Simulation summary

Mn2GaAlSn2 (space group P4mm), neutral Ga vacancy, 24-atom cell, from the pure elements | GGA-PBEsol | ΔE_f 1.3 eV
YRuBi(110) (space group F-43m), 11.8 Å film | MACE-MPA-0 (machine-learned potential) | surface energy γ 0.8 J/m2
bcc Sb | GGA-PBEsol | compression modulus 69 GPa [experiment: Sb (trigonal, R-3m): bulk modulus 42 GPa]
W4S7Te (space group P3m1), Br substitutional on S (site 2 of 7), 1 in 21 | PBE+D3(BJ) | theoretical gap between the highest occupied and lowest unoccupied levels 0.000 eV
SiO2(100) (space group Pna2_1), 12.7 Å film | PBE+D3(BJ) | theoretical min. direct gap 2.406 eV [experiment: bulk SiO2 (P42/mnm): optical gap 8.75 eV (single crystal, 290 K, optical absorption threshold)]
Mg3Zn4O7 (space group R3m), neutral Mg antisite on the Zn site (site 4 of 4), 42-atom cell | HSE06@PBE | theoretical widest DOS gap near the Fermi level E_F 3.064 eV | theoretical gap between the highest occupied and lowest unoccupied levels 3.064 eV
delta-GaSe (space group P63mc), sheet, 4 layers | LDA (remark: doubtful) | E_vac − E_CBM 4.5 eV [experiment: GaSe (phase not stated): electron affinity 3.35 eV]
Ti2CN(11-20) (space group R-3m), 7.6 Å film | GGA-PBE | density of states within about 0.2 eV of the Fermi energy 0.349 states/eV per atom
GeSi2N4(010) (space group P2_1/m), 6.0 Å film | GGA-PBE | E_vac − E_CBM 4.6 eV
Sn2SiGeC4 (space group P-4m2), neutral Si antisite on the Ge site, 32-atom cell, from the pure elements | rVV10 (remark: doubtful: it includes the strain energy of another functional's geometry) | ΔE_f -1.3 eV
BaPbNb2O6 (space group P4/mmm), neutral Ba vacancy, 40-atom cell | r²SCAN | density of states within about 0.4 eV of the Fermi energy 0.251 states/eV per atom
KSb2(010) (space group C2/m), 8.4 Å film | r²SCAN | mean nearest-neighbour distance 3.050 Å | vertical distance between the film's topmost and bottommost nuclei 6.769 Å | smallest interatomic separation 2.734 Å
Ta2WSi6 (space group C222) | GGA-PBE | mean atomic volume 14 A^3/atom
WC-type NbN (space group P-6m2), C substituting for N, under -0.5% of biaxial strain in the (0001) plane, 12.5% C | GGA-PBE | unit cell dimension a 2.945 Å | cell parameter along the c axis 2.884 Å | ⟨d⟩ from the doped site to its 6 NNs 2.226 Å | volume change per atom -0.150 %
Hf2Ti3C5 (space group R-3m) | GGA-PBEsol | density of states within about 0.4 eV of the Fermi energy 0.170 states/eV per atom
AuIn2Sn2 (space group C2/m), (001) surface, 12.7 Å film | revPBE (remark: doubtful: it includes the strain energy of another functional's geometry) | surface energy γ 0.3 J/m2
Ga3AlN2As2 (space group P3m1), Sn substitutional on Al, 1 in 4 | PET-OMat-S (machine-learned potential) | energy of substitution 1.9 eV
InGaAlN3(001) (space group P2_1), 9.8 Å film | GGA-PBE | theoretical band gap 1.7 eV
Al4AsSb3 (space group R3m) | PBE+D3(BJ) | CBM effective mass 0.11 m_0
ScBiSb2Se3Te3 (space group Pm), free-standing 2D crystal, 1 layer | r²SCAN+rVV10 (remark: doubtful) | E_vac − E_VBM 5.7 eV
Ca2SiCO6 (space group R32), Mg substitutional on Ca, 1 in 8 | HSE06@PBE | theoretical widest DOS gap near the Fermi level E_F 5.755 eV | theoretical gap between the highest occupied and lowest unoccupied levels 5.755 eV
Hf3SnSe8, sheet | GGA-PBEsol | mean nearest-neighbour distance 2.665 Å | height difference Δz between the highest and lowest atoms 3.165 Å | unit cell dimension a 7.488 Å | avg. distance from Sn to its 6 NNs 2.718 Å | avg. distance from Hf to its 6 NNs 2.661 Å
Ge3N4 (space group P31c), neutral Ge vacancy (site 1 of 2), 28-atom cell | r²SCAN | M_tot per cell 4 μB
tetragonal Mn2As, Ge substitutional on As, 1 in 8 | GGA-PBE | energy of substitution 0.3 eV
Rb4CaCd3Cl12 (space group Im-3m) | RPBE (remark: doubtful: it includes the strain energy of another functional's geometry) | mixing energy relative to RbCaCl3 and RbCdCl3 in the Pm-3m structure 0.602 meV atom⁻¹
InAlAsSb (space group P3m1), (11-20) surface, 13.0 Å film | HSE | theoretical band gap 1.4 eV
NbSiC2 (space group P6_3mc), Ga substitutional on Nb, 1 in 8 | PET-OMat-S (machine-learned potential) | energy of substitution 0.3 eV
Sb2AsS2 (space group C2/m), neutral As interstitial, 30-atom cell | r²SCAN | maximum host-atom displacement 0.777 Å
HfGe2N4 (space group R3m), neutral Ge-on-Hf antisite (6-fold site), 28-atom cell, from the pure elements | SevenNet-0 (machine-learned potential) | ΔE_f 3.9 eV
spinel CdGa2O4 (space group Fd-3m), neutral Cd vacancy, 28-atom cell | GGA-PBEsol | M_tot per cell 2 μB | highest spin magnetic moment among all atomic sites 0.402 μB
CaPd2As2 (space group I4/mmm) | PET-OMat-S (machine-learned potential) | mean atomic volume 19 A^3/atom
Ga3AlSb4 (space group Cm), Mg substitutional on Al (site 1 of 2), 1 in 4 | GGA-PBEsol | theoretical gap between the highest occupied and lowest unoccupied levels 0.000 eV